With r2SCAN meta-GGA, we obtain for orthorhombic WO₂ (Pmn2₁) a shear modulus of elasticity of 119 GPa and a Young modulus of 299 GPa.
Calculations on tetragonal V₂Bi (I4/mmm) with r2SCAN meta-GGA (remark: the magnetic order is undecided) yield a net magnetic moment μ of 0.00 Bohr magnetons per atom.
With r2SCAN meta-GGA, we obtain for Cs2CuCl4 (Pnma) a formation energy from the elements of -1.66 eV atom⁻¹.
With DFT (PBE), we obtain for orthorhombic GdPdAl₂ (Cmcm) a net magnetic moment μ of 1.84 Bohr magnetons per atom.
With r2SCAN+rVV10, we obtain for TlYZr3S8 (R-3m) an incompressibility of 27 GPa.
With r2SCAN meta-GGA, we obtain for orthorhombic Ca₂PdPt₂Be (Cmcm) a cell volume per atom of 17.4 Å3/atom.
With r2SCAN+U+rVV10, we obtain for FeInBr3 (Pnma) a maximum altermagnetic spin splitting of 0.08 eV, an average altermagnetic spin splitting of 0.004 eV and an energy by which the lowest altermagnetic ordering is favored over its best non-AM competitor of 0.3 meV per magnetic atom.
With r2SCAN meta-GGA, we obtain for orthorhombic BiCdS₂Cl (Pnma) a high-frequency dielectric constant ε∞ (r2SCAN) of 7.33.
With r2SCAN meta-GGA, we obtain for rhombohedral K₄MgTe₃O₁₂ (R3̄m) a high-frequency dielectric constant ε∞ (r2SCAN) of 3.24.
With r2SCAN+rVV10, we obtain for orthorhombic Na₂HgCl₄ (Cmmm) a net magnetic moment μ of 0.00 Bohr magnetons per atom.
Calculations on tetragonal KMgBi (P4/nmm) with HSE06 with spin-orbit coupling yield a bandgap calculated using HSE06 with SOC of 0.44 eV and an E_inv (HSE06, negative for inverted bands) of 0.44 eV.
Calculations on MgZrS2 (P63/mmc) (no spin) with r2SCAN meta-GGA yield a formation energy from the elements of -1.66 eV atom⁻¹.
With r2SCAN+rVV10, we obtain for rhombohedral P₄Se₃ (R3) a formation energy from the elements of -0.01 eV atom⁻¹.
Calculations on Cu2PO4 (I-42m) with r2SCAN meta-GGA yield a calculated density of 4.50 g/cm³, an E_compound − E_competing phases of 28 meV per atom, an energy of cohesion of 4.72 eV atom⁻¹ and a DOS at EF of 0.34 per eV per atom.
Calculations on hexagonal LuGaS₂ (P6₃/mmc) with HSE06 hybrid DFT yield a theoretical minimum direct band gap of 2.92 eV, a calculated density of 5.51 g/cm³ and an E_compound − E_competing phases of 146 meV per atom.
Calculations on monoclinic NaMgBO₃ (C2/c) with DFT (PBE) yield a cell volume per atom of 10.3 Å3/atom. In the lab, it shows a volume of 10.02 Å³/atom (295 K, diffraction).
Calculations on tetragonal AgPaF₆ (P4₂/m) with r2SCAN meta-GGA yield a theoretical energy band gap of 2.12 eV.
With DD-r2SCANH with spin-orbit coupling, we obtain for Sr3Lu2O5Cl2 (I4/mmm) a theoretical energy band gap of 6.25 eV.
Calculations on orthorhombic RhV₂O₅F (Pmn2₁) with r2SCAN meta-GGA (remark: the magnetic order is undecided) yield an E(lowest non-FM order) − E(FM) of 3 meV per magnetic atom.
With DFT (PBE), we obtain for KBF4 (F-43m) a theoretical minimum direct band gap of 6.88 eV.
With DFT (PBE), we obtain for tetragonal CrRhPt₂ (P4/mmm) a cell volume per atom of 14.5 Å3/atom.
Calculations on LiSc2Ge (Fm-3m) with BEEF-vdW yield a net magnetic moment μ of 0.00 Bohr magnetons per atom.
Calculations on trigonal Ca₆Nb₂S₁₁ (P3̄) with r2SCAN meta-GGA yield a theoretical minimum direct band gap of 2.14 eV.
Calculations on NiFeSnS4 (P2/m) with r2SCAN meta-GGA yield a cell volume per atom of 18.1 Å3/atom.
Calculations on monoclinic BaPbAu₄S₄ (C2) with r2SCAN with spin-orbit coupling yield a valley splitting Δv of the valence band edge at the r²SCAN level of 0.000 meV.
With r2SCAN+rVV10, we obtain for rhombohedral Rb₃VO₃Se (R3c) a net magnetic moment μ of 0.00 Bohr magnetons per atom.
Calculations on tetragonal Cs₆V₂Br₅F₇ (P4mm) with r2SCAN+U yield a calculated density of 4.51 g/cm³ and an E_compound − E_competing phases of 38 meV per atom.
With DFT (PBE), we obtain for β-As2Te3 (R-3m) a cell volume per atom of 29.9 Å3/atom. Measurements on As2Te3 (C2/m) find a volume of 28.35 Å³/atom (300 K, diffraction).
Calculations on orthorhombic Cs₂Co₂PtSe₄ (Fmmm) with r2SCAN+rVV10 yield a cell volume per atom of 26.8 Å3/atom.
Calculations on rhombohedral ScAlCO (R3̄m) with r2SCAN meta-GGA yield a cell volume per atom of 11.8 Å3/atom. Experiment gives it a volume of 11.55 Å³/atom (293 K, diffraction).
Calculations on tetragonal Sr₂NiFeO₆ (P4/mmm) with r2SCAN meta-GGA yield a calculated density of 5.84 g/cm³, an E_compound − E_competing phases of 71 meV per atom, an energy of cohesion of 5.04 eV atom⁻¹ and a DOS at EF of 0.33 per eV per atom.
Calculations on Ca2VO4 (I41/amd) with r2SCAN+U (remark: the magnetic order is undecided) yield a net magnetic moment μ of 0.14 Bohr magnetons per atom.